Experimentally, ZrS (P4/nmm) has a volume of 19.88 Å³/atom (diffraction). According to DFT-PBEsol, zirconium monosulfide (ZrS) (space group P4/nmm) has a volume of 17.3 Å^3/atom.

At the DFT (r2SCAN) level, the Co₄Pd (11-20) surface (space group R-3m) (5.1 Å film) shows an average nearest-neighbor distance of 2.369 Å, a distance between the top and bottom atomic planes of the slab of 4.292 Å and a shortest interatomic contact of 2.312 Å.

At the hybrid DFT (HSE06) level, the RhNi₂Te₆ (11-20) surface (space group P-31m) (6.7 Å film) shows a work function φ of 5.20 eV.

At the hybrid DFT (HSE06) level, the (100) surface of LaCoAl (space group Pbcm) (16.7 Å film) shows a work function φ of 2.23 eV.

At the HISS level, Sc substituting for Ta (site 2 of 4) in Ta8RuAlC6 (space group P-6m2) (12.5% Sc) shows a N(E) within ~0.4 eV of EF of 0.267 states/eV per atom.

According to DFT-PBEsol, the Y₃C₂ (11-20) surface (space group P-3m1) (7.2 Å film) has a conduction band minimum below the vacuum level of 2.35 eV.

According to DFT-PBEsol, Ga_Tl in K₂TlInO₄ (space group P2/m) (1 in 6) has a ΔE_sub of -2.37 eV.

At the TM level, Ptᵢ⁰ in Sr₂Ir₃PtGa₄ (space group P-4m2) (30-atom cell) shows a N(E) within ~0.4 eV of EF of 0.379 states/eV per atom.

At the PET-OMAD-S (machine-learned potential) level, In₈GaSn₆ (space group R-3) (remark: without LO-TO splitting) shows an ω_max(Γ) of 127 1/cm.

At the sX-LDA level, the Na₄InBr₅ (100) surface (space group I4/m) (14.4 Å film) shows a calculated smallest direct gap of 2.730 eV.

At the DFT (r2SCAN) level, Zn₂Hg₂SSe₃ (space group Cm) shows a volume of 25.1 Å^3/atom.

According to DFT (r2SCAN), Bi_Se (next to 4 Zn) in HgZn₃Se₂Te₂ (space group P3m1) (1 in 8) has a length of lattice vector a of 4.241 Å, a c lattice constant of 14.22 Å, a mean dopant-site bond length (CN = 4) of 2.639 Å and a lattice volume change on a per-atom basis of 1.642 %.